DFT results

MgO, neutral vacancy on the O sublattice, 32-atom cell, O-rich by SevenNet-l3i5 (machine-learned potential) → formation energy 6.95 eV
WSeTe (R3m), 2D sheet, 2 layers by r2SCAN+D3(BJ) (remark: doubtful) → ionization energy 4.14 eV
Ge₃Si₃N₈ (Pm), N-site O (site 6 of 8), 1 in 16 by DFT-PBE → substitution energy -0.22 eV
Zn₃MgO₄ (P3m1), Zn-site Al (site 5 of 6), 1 in 18 by DFT-PBEsol (remark: doubtful) → substitution energy -2.79 eV
Cd₂STe (P3m1), under +3% of biaxial strain in the (0001) plane (on the ordered crystal's own axes) by DFT-PBEsol → lattice constant a 4.477 Å, lattice constant c 6.960 Å
Al₃Ta₃C₅ (Cm) by revTPSS → theoretical band gap 0.00 eV
NbTaO₅ (Pmn2₁), O-site N (next to 2 Ta), 5% N by RPBE → net spin moment of the cell 1 μB, largest spin moment on one atom 0.787 μB
MoWS₂Se₂ (P3m1), S-site Cl (next to 3 Mo), under -1.5% of biaxial strain in the (0001) plane, 1 in 8 by r2SCAN0 → theoretical widest gap near the Fermi level 0.599 eV, theoretical gap between filled and empty levels 0.000 eV, net spin moment of the cell 1 μB, largest spin moment on one atom 0.373 μB; vs measured: MoWS2Se2 (alloy, P63/mmc): optical gap = 1.74 eV (nanostructure, UV-Vis absorbance)
InGaAl2O6 (R3) by SevenNet-l3i5+D3(BJ) (machine-learned potential) → formation energy -2.39 eV per atom
In₂CuAgTe₄ (I4̄), In-site Ge (site 1 of 2), 1 in 8 by DFT-HSE06 → largest spin moment on one atom 0.080 μB
Ni (Fm-3m), (311) surface, 5.2 Å film by DFT (LDA) → theoretical band gap 0.00 eV; vs measured: bulk Ni (Fm-3m): band gap = 0 eV (a metal, no gap)
Cd₄S₃Te (P3m1), S-site Cl (site 2 of 3), 1 in 12 by DFT-PBEsol → lattice constant a 4.272 Å, lattice constant c 13.92 Å, mean distance from the doped site to its 4 nearest neighbours 2.768 Å, change in volume per atom 2.010 %